With MS2, we obtain for tetragonal PdPb2 (I4/mcm) a volume per atom of 22.7 Å³ per atom. In experiments on it, the volume is 22.95 Å³/atom (diffraction).
With HSE06+D3, we obtain for ZnS2 (Pa-3) a calculated bandgap of 2.53 eV. Experiment gives ZnS2 (Pa-3) a band gap of 2.7 eV.
With B3LYP, we obtain for hcp Tc (P63/mmc) a C33 of 585 GPa, a C44 of 84.4 GPa and a C66 of 131 GPa.
Calculations on Yb2CdS4 thiospinel (using the r²SCAN-relaxed structure) with HISS yield a calculated bandgap of 2.63 eV. Measurements on it find a band gap of 2.5 eV (spinel).
With RPBE, we obtain for CdCl2-type FeCl2 a cell length a of 3.616 Å and a cell parameter along the c axis of 21.910 Å. In the lab, it shows a = 3.579 Å (CdCl2 type).
Calculations on rhombohedral AgBiP2Se6 (R-3) with HSEsol yield a calculated smallest direct gap of 2.21 eV. In experiments on it, the smallest direct gap is 1.67 eV (at 20 K, by thermoreflectance, on a thin flake).
Calculations on gamma TiAl with LAK yield a volume per atom of 16.5 Å³ per atom.
Calculations on orthorhombic VOCl (Pmmn) with revTPSS (remark: it relaxed far from the starting structure) yield a volume per atom of 19.8 Å³ per atom. In experiments on VOCl (Pmmn), the volume is 16.44 Å³/atom (diffraction).